Simulation summary

Crystal	Symmetry	Case	Functional	Calculated band gap [eV]	lab value
trigonal Ga2SeS	P-3m1	-	HSE06@PBE	2.0	-
InGa6AlN8	Cm	-1.5% uniaxial strain along [100]	HSE06@PBE	2.9	-
trigonal BaInAs	P3m1	-	GW (G0W0 from PBE)	0.9	-
MnPS3	C2/m	+1% biaxial strain in the (001) plane	rev-vdW-DF2	1.0	unstrained MnPS3 (monoclinic, C2/m): band gap 3.0 eV
hexagonal indium monotelluride (InTe)	P6_3/mmc	biaxial ε_∥ = -2.4%, (0001) plane	HSE06@PBE	0.8	InTe (P63/mmc): band gap 1.8 eV (film, 2 layers, scanning tunnelling spectroscopy)
trigonal ScGaN2	P3m1	-	B3LYP	4.1	-
kyanite (Al2SiO5)	P-1	+1.5% axial strain in the [001] direction	r2SCAN meta-GGA	6.5	unstrained Al2SiO5 (kyanite, P-1): band gap 9.4 eV (300 K, normal-incidence specular reflectance)
tetragonal GaN5O14	I-4	-	HSE06@PBE	3.9	-
Cr3Si-type Nb3Rh	-	+1.5% axial strain in the [110] direction	DFT (PBE)	0.0	unstrained Nb3Rh (Pm-3n): band gap 0 eV (a metal, no gap)
cubic dicalcium silicide	-	-	rSCAN	0.7	Ca2Si (Pnma): band gap 0.9 eV (298 K)
tetragonal BaSrZr2O6	P4/mmm	biaxial ε_∥ = +3%, (001) plane	HSE06@PBE	4.9	-
Cs4ZnHgCl8	Pm	-	HSE06@PBE	4.5	-